Computed values

ordered BaS0.25Se0.75 in R-3m was studied in PBEsol, where its C13 equals 30.99 GPa, its C33 equals 63.05 GPa, its C44 equals 32.42 GPa, its isotropic Poisson ratio (VRH) equals 0.263, its isotropic aggregate VP equals 3.836 km s⁻¹ and its vt (polycrystal) equals 2.176 km s⁻¹. Within PBEsol, Ba2Ag in P-3m1 is found to have a C13 of 7.38 GPa, a C33 of 15.62 GPa, a C44 of 4.90 GPa, a direction-averaged Drude plasma frequency of 2.978 eV, an ωp (basal plane) of 2.954 eV and a c-axis Drude plasma frequency of 3.024 eV. CdAlPSe in R3m was studied in PBEsol, where its C13 equals 43.70 GPa, its C33 equals 132.4 GPa, its C44 equals 24.20 GPa, its isotropic Poisson ratio (VRH) equals 0.316, its isotropic aggregate VP equals 4.916 km s⁻¹ and its vt (polycrystal) equals 2.548 km s⁻¹. Within LDA, trigonal K2SiH6 is found to have a C13 of 12.58 GPa, a C33 of 42.81 GPa, a C44 of 15.04 GPa, an isotropic Poisson ratio (VRH) of 0.228, an isotropic aggregate VP of 5.327 km s⁻¹ and a vt (polycrystal) of 3.163 km s⁻¹. ordered Sc0.4In0.4Al0.2N in R3m was studied in PBEsol, where its C13 equals 101.4 GPa, its C33 equals 402.6 GPa, its C44 equals 99.90 GPa, its isotropic Poisson ratio (VRH) equals 0.260, its isotropic aggregate VP equals 7.640 km s⁻¹ and its vt (polycrystal) equals 4.351 km s⁻¹. Within PBEsol, Ca2ZnO2ClBr in I4mm is found to have a C13 of 25.60 GPa, a C33 of 34.78 GPa, a C44 of 24.24 GPa, an isotropic Poisson ratio (VRH) of 0.248, an isotropic aggregate VP of 4.727 km s⁻¹ and a vt (polycrystal) of 2.735 km s⁻¹. Hf2CAs in R3m was studied in PBEsol, where its C13 equals 144.7 GPa, its C33 equals 290.8 GPa, its C44 equals 139.3 GPa, its direction-averaged Drude plasma frequency equals 4.489 eV, its ωp (basal plane) equals 4.709 eV and its c-axis Drude plasma frequency equals 4.014 eV. Ir2NiAg2 in R-3m was studied in PBEsol, where its C13 equals 123.7 GPa, its C33 equals 330.2 GPa, its C44 equals 62.42 GPa, its maximum atom-resolved spin moment equals 0.236 Bohr magnetons, its isotropic Poisson ratio (VRH) equals 0.313 and its isotropic aggregate VP equals 4.725 km s⁻¹. Within PBEsol, ZrIn2Ga in I4/mmm is found to have a C13 of 46.70 GPa, a C33 of 172.3 GPa, a C44 of 65.95 GPa, an isotropic Poisson ratio (VRH) of 0.228, an isotropic aggregate VP of 4.730 km s⁻¹ and a vt (polycrystal) of 2.807 km s⁻¹. Within r²SCAN, MgCeSn in I4/mmm is found to have a C13 of 19.85 GPa, a C33 of 116.0 GPa, a C44 of 28.46 GPa, a maximum atom-resolved spin moment of 0.973 Bohr magnetons, an isotropic Poisson ratio (VRH) of 0.210 and an isotropic aggregate VP of 4.267 km s⁻¹. As measured, MgCeSn (Pnma) has an ordered moment of 1.45 μB (for Ce, 2 K, neutron powder diffraction). CsIF6 in R-3m was studied in HSE06, where its C13 equals 4.55 GPa, its C33 equals 13.00 GPa, its C44 equals 2.17 GPa, its isotropic Poisson ratio (VRH) equals 0.371, its isotropic aggregate VP equals 1.708 km s⁻¹ and its vt (polycrystal) equals 0.773 km s⁻¹. Within PBEsol, hcp Sr in P6_3/mmc is found to have a C13 of 4.29 GPa, a C33 of 27.24 GPa, a C44 of 6.42 GPa and an isotropic aggregate VP of 2.749 km s⁻¹. Experimentally, Sr (Fm-3m) has a longitudinal speed of sound of 2780 m/s (293 K).